Computed values

With PBEsol, we obtain for AlCo3 in R-3m a mean atomic volume of 10.9 Å³/atom.
In experiments on Nb1 Rh1 (P4/mmm), the volume is 15.38 Å³/atom (diffraction). Calculations on Nb1 Rh1 in No. 123 with r2SCAN yield a mean atomic volume of 15.6 Å³/atom.
With LDA, we obtain for Ru6 Ti5 W1 in No. 65 a mean atomic volume of 14.0 Å³/atom.
With r2SCAN, we obtain for Bi3 Cu4 Rb1 in No. 123 a mean atomic volume of 23.6 Å³/atom.
Calculations on Au4 Cu3 Fe1 in No. 47 with HSE06 (remark: doubtful: it relaxed to a cell whose proportions differ from the given one's by over 8%) yield a mean atomic volume of 15.1 Å³/atom.
With PBEsol, we obtain for Cd5ZnSSe5 in P3m1 a mean atomic volume of 26.7 Å³/atom.
Calculations on HfTiCoIn in P4mm (+2% uniaxial strain along [110]) with PBEsol yield a mean atomic volume of 16.8 Å³/atom.
In experiments on unstrained S (P21/c), the volume is 24.41 Å³/atom (diffraction). Calculations on S in No. 14 (-1% (010) biaxial strain) with r2SCAN+D3(BJ) yield a mean atomic volume of 24.1 Å³/atom.
Calculations on Be2 S7 Zn5 in No. 160 (+3% (0001) biaxial strain) with r2SCAN+rVV10 yield a mean atomic volume of 18.7 Å³/atom.
Calculations on Pb3 S4 Sn1 in No. 12 (C2/m ordering, 46% unlike pairs) with r2SCAN yield a mean atomic volume of 26.2 Å³/atom.
With GAM, we obtain for Al1 Ba1 Li1 Zn1 in No. 160 a mean atomic volume of 26.1 Å³/atom.
Calculations on Ba3 O1 Si1 in No. 221 with HSE06 yield a mean atomic volume of 30.7 Å³/atom.
Calculations on Co5 Ni1 in No. 65 with SevenNet-0 (machine-learned potential) yield a mean atomic volume of 10.9 Å³/atom.
Calculations on Mn5 Ni6 Si1 in No. 71 with MACE-MPA-0 (machine-learned potential) yield a mean atomic volume of 12.3 Å³/atom.
In the lab, Lu1 Po1 (Fm-3m) shows a volume of 29.20 Å³/atom (diffraction). Calculations on Lu1 Po1 in No. 225 with r2SCAN+SOC yield a mean atomic volume of 30.1 Å³/atom.
With r2SCAN+D3(BJ), we obtain for C1 I2 Sc2 in No. 164 a mean atomic volume of 23.1 Å³/atom.